First-principles data

r²SCAN predicts that calcite-type gallium borate has a calculated widest gap near the Fermi level of 5.019 eV and a calculated gap between filled and empty levels of 5.019 eV. r2SCANh predicts that substitutional phosphorus on the oxygen site (P_{O}) (next to 1 Hf and 2 Zr) in HfO8TiZr2 (Cmmm) (1 in 16) has a calculated widest gap near the Fermi level of 1.551 eV, a calculated gap between filled and empty levels of 1.551 eV, a net spin moment of the cell of 1 μB and a largest spin moment on one atom of 0.347 μB. RPBE gives CdMgO2 (P-4m2) a calculated widest gap near the Fermi level of 1.246 eV and a calculated gap between filled and empty levels of 1.246 eV. Experiment gives MgTa2O6 (P42/mnm) an optical gap of 4.28 eV (at an unstated temperature, from the absorption edge in transmission, on a single crystal). r²SCAN gives substitutional niobium on the tantalum site (Nb_{Ta}) in trirutile magnesium tantalate (1 in 8) a calculated widest gap near the Fermi level of 3.190 eV and a calculated gap between filled and empty levels of 3.190 eV.